Simulation summary

[HSE06@PBE] Mo2Se3Te (P3m1), +0.8% biaxial strain in the (0001) plane: calculated min. direct gap = 1.525 eV [experimental value: Mo2Se3Te (alloy, P63/mmc): optical gap = 1.42 eV (1 layer, photoluminescence peak)]
[HSE06@PBE] Ag2BaS2 (P-3m1): calculated min. direct gap = 2.013 eV